Computed values

## C2HfTi [Cm, monoclinic]
PBE results
formation energy per atom: -0.90 eV/atom

## PtSi [P4/nmm, tetragonal]
PBEsol results
volume per atom: 14.4 Å3/atom
observed: PtSi (Pnma): volume = 14.79 Å³/atom (diffraction)

## FeRh [Pm-3m, cubic], lattice parameters set to CoFe values
PW91 results
density of electronic states g(E) within roughly 0.2 eV on either side of the Fermi level: 1.461 states/eV per atom
⟨vF⟩: 3.642 10⁵ m/s
spin polarization near the Fermi level: -27.15 %
largest atomic spin magnetic moment: 2.459 μB
observed: unstrained FeRh (Pm-3m): ordered moment = 3.3 μB (for Fe, in the antiferromagnetic phase, by neutron diffraction)

## GeHf2O6 [P-3m1, trigonal]
r2SCAN results
volume per atom: 10.2 Å3/atom